alpha-cristobalite SiO2 (P41212) | HSE06 | volume: 15 Å³ per atom [measured: volume = 14.35 Å³/atom (diffraction)]
Pd2B (Pnnm, no. 58), -1% [001] uniaxial strain | HSEsol | volume: 12 Å³ per atom [measured: unstrained Pd2B (Pnnm): volume = 12.47 Å³/atom (diffraction)]
SnNi5 (Cmmm, no. 65) | HSE06 (remark: doubtful) | volume: 13 Å³ per atom
VSi2 (vanadium disilicide) (Fddd, no. 70), under biaxial strain of -1% in the (100) plane | SevenNet-l3i5 (machine-learned potential) | volume: 13 Å³ per atom [measured: unstrained VSi2 (P6422): volume = 12.82 Å³/atom (diffraction)]
CaCuSb (P63/mmc) | HSE06 | volume: 24 Å³ per atom [measured: volume = 23.29 Å³/atom (diffraction)]
Sr2PbO4-type cadmium orthostannate | HSE06 | volume: 13 Å³ per atom [measured: volume = 12.51 Å³/atom (diffraction)]
ordered GaAs0.5Sb0.5 (R-3m, no. 166) | PET-OMAD-S (machine-learned potential) | volume: 21 Å³ per atom
ZnY5 (P4/mmm, no. 123) | r2SCAN | volume: 30 Å³ per atom
GaCoMn2 (F-43m, no. 216) | HSE06 (remark: doubtful) | volume: 15 Å³ per atom
Sc3YGe4 (Cm, no. 8) | r²SCAN+SOC | volume: 20 Å³ per atom
Zn2Ca2SrBaTe6 (Amm2, no. 38) | HSE06 | volume: 33 Å³ per atom
beta-InSe (P63/mmc), +1% uniaxial strain along [1-100] | r²SCAN+D3(BJ) | volume: 30 Å³ per atom
AlZnBO4 (I-4, no. 82) | PBEsol | volume: 10 Å³ per atom
InCrCu2O4 (C2/m, no. 12) | PET-OMat-S (machine-learned potential) (remark: not the ground state) | volume: 13 Å³ per atom
AlAu2MgCa (F222, no. 22) | HSE06 | volume: 21 Å³ per atom
NaGaTe2 (I4/mcm) | HSE06 | volume: 29 Å³ per atom
FeMn5 (P-62m, no. 189) | MEAM (force field) | volume: 12 Å³ per atom
zinc-blende ZnSe, under biaxial strain of +1% in the (110) plane | TM | volume: 23 Å³ per atom [measured: unstrained ZnSe (F-43m): volume = 22.55 Å³/atom (diffraction)]
MgB2GeO6 (R-3, no. 148), under biaxial strain of +1.5% in the (11-20) plane | r2SCAN | volume: 9 Å³ per atom
ordered MoS1.5Te0.5 (Pm, no. 6) | rVV10 | volume: 21 Å³ per atom
MgZrPdAg (F-43m) | r2SCAN | volume: 18 Å³ per atom
ordered YP0.75Sb0.25 (Cmmm, no. 65) | PBEsol | volume: 24 Å³ per atom
ordered Cs0.5K0.5S (Imm2, no. 44) | PBEsol | volume: 37 Å³ per atom
Ge4S3Te (R3m) | LDA | volume: 23 Å³ per atom
Ga2GeTe (I-42d, no. 122) | r2SCAN | volume: 27 Å³ per atom
MgPb2I6 (C2/m), +1.5% uniaxial strain along [010] | r²SCAN+D3(BJ) | volume: 41 Å³ per atom
ZrLiAsO5 (C2/c, no. 15) | PBEsol | volume: 13 Å³ per atom
In3Se2S2 (C2/m, no. 12) | PET-OMat-S (machine-learned potential) | volume: 25 Å³ per atom
InYOSe2 (P4/nmm, no. 129) | HSE06 | volume: 21 Å³ per atom
L12 Pt3Ti (Pm-3m, no. 221), +2% [111] uniaxial strain | r2SCAN | volume: 15 Å³ per atom [measured: unstrained Pt3Ti (Pm-3m): volume = 14.80 Å³/atom (diffraction)]
HfNi6Ge (P-6m2) | HSE06 | volume: 12 Å³ per atom
Mo3CrW2 (Amm2, no. 38) | r2SCAN | volume: 15 Å³ per atom